DFT results

rhombohedral barium titanium oxide (#160) by r²SCAN (remark: doubtful: it includes the strain energy of another functional's geometry) → total-energy difference E − E_P4mm -0.80 meV per atom
In2AlP2As (P3m1) by HSE03 → computed direct band gap 1.098 eV
ordered Hg0.5Zn0.5Te (#115) by GGA-PBE → cell volume per atom 33.1 A^3/atom
ZrTi2NbSi8 (Amm2) by r²SCAN → density of states within about 0.4 eV of the Fermi energy 0.310 states/eV per atom
lanthanum orthotantalate (LaTaO4) (#115) by optB88-vdW → cell volume per atom 12.7 A^3/atom; vs expt.: LaTaO4 (Cmc21): volume = 13.63 Å³/atom (diffraction)
ordered Sn0.5Si0.5O2 (#119) by MACE-MPA-0 (machine-learned potential) → wavenumber of the lowest-lying optical phonon at the Brillouin zone centre (negative if imaginary) -80.61 cm^-1
Fe2Ni3 (#164), -1.5% (0001) biaxial strain by GGA-PBE → εzz (z normal to the (0001) plane) 0.820 %
AlLaO6PbZr (#216), constrained to the LaPbAlTiO6 lattice by HSE03 → computed VBM–CBM gap 4.40 eV
Nb2Pd3Se8 (#55), +1% (001) biaxial strain by r²SCAN → lattice parameter a 11.12 Å, lattice parameter b 15.54 Å, unit-cell edge length c 3.586 Å, ρ 6.091 g/cm^3, average nearest-neighbour interatomic distance 2.481 Å, shortest bond length from Se to its first coordination sphere 2.451 Å
MoP3TaTi (#156) by revPBE → density of states within about 0.2 eV of the Fermi energy 0.387 states/eV per atom
huntite-type B4Fe3LaO12 by r²SCAN (remark: not the ground state) → net spin moment 0.75 μB/atom
SnSi4Ge5 (R3m), +1.6% uniaxial strain along [0001] by GGA-PBEsol → avg. transverse strain εT -0.319 %
EuHfO6SrZr (#216), P = 4 GPa by r²SCAN → maximum spin magnetic moment on a single atom 6.591 μB
Al2As3Ga (#119), +1% [001] uniaxial strain by TASK → computed direct band gap 2.388 eV
ordered Sn0.125Ge0.125Si0.75 (#6), -0.75% [010] uniaxial strain by GFN1-xTB (tight binding) → cell volume per atom 23.2 A^3/atom
Ag3Sn2Zn3 (#6), +0.5% (010) biaxial strain by GGA-PBEsol → density of states within about 0.2 eV of the Fermi energy 0.290 states/eV per atom, ΔE vs. the undeformed cell 0.148 meV per atom, avg. in-plane stress (+ = tension) 0.454 GPa
BiLaO6RuSc (#146) by GGA-PBEsol → computed VBM–CBM gap 0.00 eV
potassium lutetium sulfide (KLuS2) (#166) by LDA → cell volume per atom 22.9 A^3/atom; vs expt.: volume = 24.61 Å³/atom (301 K, diffraction)
indium(II) sulfide (InS) (#160) by PBE+D3(BJ) (remark: without LO-TO splitting) → highest-frequency Γ mode without LO–TO splitting 290 cm^-1; vs expt.: InS (Pnnm): highest zone-centre phonon = 317.6 cm⁻¹ (single crystal, 300 K, Raman scattering)
corundum-type gallia, +2.4% [0001] uniaxial strain by GFN1-xTB (tight binding) → ΔE vs. the undeformed cell 3.297 meV per atom, σ_uniaxial (tensile > 0) 4.221 GPa
chromium sulfur bromide (CrSBr), 2D form, uniaxial ΔL/L0 = -1.2% along the in-plane direction orthogonal to a shortest lattice vector by PBEsol+U → E_vac − E_CBM 5.88 eV
Cs4HFI2 (Cmmm) by PBE0@PBE → computed VBM–CBM gap 4.59 eV
Ag3Cd2In3 (#187) by GGA-PBE → ρ 8.474 g/cm^3, average nearest-neighbour interatomic distance 3.003 Å, lattice parameter a 6.551 Å, unit-cell edge length c 4.708 Å, average nearest-neighbor distance at the 12-coordinate Cd site 3.144 Å
ordered Mg0.25Cd0.25Zn0.5O (#38), -1% [100] uniaxial strain by MACE-MPA-0 (machine-learned potential) → ΔE vs. the undeformed cell 0.434 meV per atom, σ_uniaxial (tensile > 0) -0.988 GPa